{"compound": "UFeSi", "space_group": "Pnma", "method": "DFT-PBEsol", "a [angstrom]": 7.221, "lattice parameter b [angstrom]": 3.835, "cell length c [angstrom]": 6.393, "observed": "a = 6.996, b = 4.06, c = 6.856 Å (diffraction, on the paper's own axes)"}
{"compound": "Ta₈Pd", "space_group": "I4/mmm", "system": "(1 0 0)-oriented surface, 19.3 Å thin film", "method": "EAM (force field)", "specific surface energy [J m-2]": 2.54}
{"compound": "β-Ti₃Au", "system": "Mo incorporated on the Au sublattice, 1/8 substitution", "method": "DFT-r2SCAN", "DOS within ~0.4 eV of E_F [states/eV per atom]": 1.145}
{"compound": "BaRh₂Zn", "space_group": "R-3m", "method": "PET-OMat-S (machine-learned potential)", "mean atomic volume [Å³ per atom]": 24.4}
{"compound": "Ga2GeO5", "space_group": "Pnnm", "method": "OFR2", "remark": "doubtful: it includes the strain energy of another functional's geometry", "heat of formation [eV per atom]": -1.84}
{"compound": "MoIrSi", "space_group": "Pnma", "system": "Ga incorporated on the Si sublattice, 1/8 substitution", "method": "DFT-PBEsol", "substitution energy [eV]": 1.48}
{"compound": "CsTlIn2I4", "space_group": "P2/m", "system": "Ba substituting for Cs, 1 in 4", "method": "DFT-r2SCAN", "substitution energy [eV]": -0.08}
{"compound": "Au₆In₂BiSb₃", "space_group": "Pm", "method": "PET-OMat-S (machine-learned potential)", "mean atomic volume [Å³ per atom]": 24.4}
{"compound": "paramelaconite (Cu₄O₃)", "method": "PBEsol+DMFT", "largest persistent d-electron local moment in the paramagnet [Bohr magnetons]": 0.836, "highest instantaneous on-site magnetic moment of the d electrons [Bohr magnetons]": 0.943}
{"compound": "MnBiNbO5", "space_group": "P1", "system": "Sn substituting for Bi, 1 in 4", "method": "DFT-r2SCAN", "total spin magnetic moment of the cell [Bohr magnetons]": 1, "largest local spin magnetic moment μ_spin [Bohr magnetons]": 4.285}
{"compound": "BaAgSeF", "space_group": "P4/nmm", "method": "optPBE-vdW", "remark": "doubtful: it includes the strain energy of another functional's geometry", "heat of formation [eV per atom]": -2.17}
{"compound": "ε-FeSi", "space_group": "P213", "system": "(001) surface, 6.6 Å film", "method": "DFT-r2SCAN", "specific surface energy [J m-2]": 2.02}
{"compound": "YCu₃Se₃", "space_group": "R-3", "system": "Ni incorporated on the Cu sublattice, 1/12 substitution", "method": "DD-r2SCANH", "remark": "doubtful", "computed widest band gap in the vicinity of the Fermi level [eV]": 1.614, "observed": "undoped YCu3Se3 (trigonal, P-3): band gap 0.88 eV (thermal gap from conductivity)"}
{"compound": "In2Ga2AlN5", "space_group": "Cm", "method": "DFT-r2SCAN", "a [angstrom]": 10.91, "lattice parameter b [angstrom]": 3.288, "cell length c [angstrom]": 8.115}
{"compound": "Ca₂GeS₄", "space_group": "Fddd", "method": "DFT (LDA)", "computed direct gap E_g,dir [eV]": 1.989}
{"compound": "TiSbP₃", "space_group": "Pm", "method": "DFT-HSE06", "computed band gap E_g [eV]": 0.00}